Calculated properties

- hexagonal Zr₆NiTe₂ (No. 189): r2SCAN D_calc 7.48 g cm⁻³, signed distance to the hull of all other phases (positive above) -52 meV per atom, atomisation energy per atom 5.47 eV/atom, N(EF) 0.50 per eV per atom
- Li2PoO3 (C2/c): r2SCAN computed Eg^dir 2.15 eV
- monoclinic Cs₂Rb₂MoO₅ (No. 5), gap: HSE06: the Bethe-Salpeter equation (on r²SCAN's bands, from HSE06's gap) energy of the lowest optically active exciton (with Eg from HSE06) 2.43 eV
- trigonal K₂NaH₃ (No. 164): r²SCAN+rVV10 D_calc 1.51 g cm⁻³, signed distance to the hull of all other phases (positive above) 30 meV per atom, atomisation energy per atom 1.94 eV/atom
- monoclinic NbC₂O₄ (No. 8): r²SCAN+rVV10 minimum optical vibrational frequency 28 cm-1, highest zone-centre vibrational frequency including the LO shift 1833 cm-1, total width Δω of the hyperbolic spectral ranges 874 cm-1, frequency of the softest polar mode 28 cm-1
- monoclinic Na₂TiO₃ (No. 12): HSE06 (remark: without LO-TO splitting) ω_max(Γ) 820 cm-1
- hexagonal LiLuHg₆ (No. 187): PBEsol logarithmic average phonon frequency ω_log 6.0 meV, clean-limit London penetration depth 47 nm, ξ_clean 581 nm, relative width of the superconducting gap distribution on the Fermi surface 42 %, λ × mean-squared phonon energy 44 meV²
- orthorhombic CdSbS₂Cl (No. 62): a calculation of effective masses (r²SCAN on HSE06's structure, without spin-orbit coupling) energy separation between the VBM and the opposite-spin valence band edge 0.00 eV, r2SCAN mean effective mass m* of the heavier carrier type 2.73 m_e
- hexagonal ScNbB₄ (No. 191): PBEsol E_form -0.95 eV/atom
- rhombohedral KLaS₂ (potassium lanthanum sulfide) (No. 166): HSE06 computed Eg^dir 3.81 eV
- orthorhombic Sr₂Cu₂O₅ (No. 55): r2SCAN volume per atom 12.3 A^3/atom
- monoclinic Li₃Co₅O₁₀ (No. 12), element: Li: harmonic phonons (r²SCAN+U, with PBEsol+U's Born charges) lowest q = 0 optical phonon wavenumber at the r2SCAN+U level (negative for an unstable mode) 165 cm-1, ω_max(Γ) (r2SCAN+U, no LO-TO splitting) 655 cm-1, lowest vibrational frequency among modes that double the unit cell (r2SCAN with Hubbard U, negative for an unstable mode) 58 cm-1, frequency of the most unstable phonon mode from r²SCAN+U (negative, or 0 if all modes are stable) 0 cm-1, highest r2SCAN+U phonon frequency 695 cm-1, ⟨ωph⟩ (r2SCAN+U) 432 cm-1
- cubic MoSi (No. 221), wavelength: 633, thickness: 10: PBEsol redness (a*) -4, b* 22, chroma C* 23, solar absorptance of a flat surface 22 %, daylight transmittance at a film thickness of 10 nm 35 %, width of the energy window where the principal components of Re ε differ in sign 0.00 eV
- cubic Ar₂BiScF₆ (No. 225): r2SCAN (remark: without LO-TO splitting) ω_max(Γ) 557 cm-1
- cubic cesium silver antimony chloride: HSE06 volume per atom 31.4 A^3/atom; vs experimental value: volume 30.32 Å³/atom (213 K, diffraction)
- rhombohedral Ba₂Pt (No. 166): r²SCAN+rVV10 volume per atom 44.4 A^3/atom
- hexagonal Zr₆IrBi₂ (No. 189): r2SCAN D_calc 9.44 g cm⁻³, signed distance to the hull of all other phases (positive above) -43 meV per atom, atomisation energy per atom 5.67 eV/atom, N(EF) 0.60 per eV per atom
- rhombohedral Ni₅Be₄Si₃ (No. 166): r2SCAN electron-phonon resistivity at 300 K 7.2 μΩ cm
- CsKLa2O4 (C2/m): PBEsol E_form -2.64 eV/atom
- hexagonal Sc₂OS (No. 194): r2SCAN E_form -2.53 eV/atom
- tetragonal Na₂AlSi (No. 129), compare: mixture: LDA against the same mixture ΔE_LDA vs. competing-phase mixture 21 meV per atom
- BaSr3Cu8O16 (Pmmm): r2SCAN volume per atom 14.3 A^3/atom
- cubic PdSb₂ (palladium diantimonide) (No. 225): r2SCAN volume per atom 23.9 A^3/atom; vs experimental value: PdSb2 (Pa-3): volume 22.45 Å³/atom (diffraction)
- rhombohedral CsBOS (No. 160): r²SCAN, of the electrons alone, at long wavelengths optical birefringence 0.073, index of refraction (n) 1.691
- Mo2MnB4 (Immm): r2SCAN largest local moment 3.22 μB, net magnetization 0.00 T, Fermi-level spin polarization magnitude 0.0 %, energy of the lowest non-ferromagnetic order relative to the ferromagnetic state -99 meV per magnetic atom
- AuCu3-type ThSn₃: r2SCAN E_form -0.42 eV/atom
- monoclinic Ba₃CaMoO₇ (No. 11): r2SCAN computed Kane energy at the minimum direct band gap 0.02 eV
- Mg6SbPN2 (I4/mmm): r2SCAN (remark: without LO-TO splitting) ω_max(Γ) 514 cm-1
- NiSc2RuTe2 (I-42d): r²SCAN+rVV10 net magnetization 0.00 μB/atom
- h-BN-type zinc(II) oxide: r2SCAN computed energy gap 1.49 eV; vs experimental value: ZnO (hexagonal): band gap 3.3 eV (298 K, direct, approximate)
- LiMg4BiSb2 (R-3m): r²SCAN, averaged at 300 K average hole effective mass 0.35 m_e
- trigonal LaBeI (No. 164): PBE E_form -0.64 eV/atom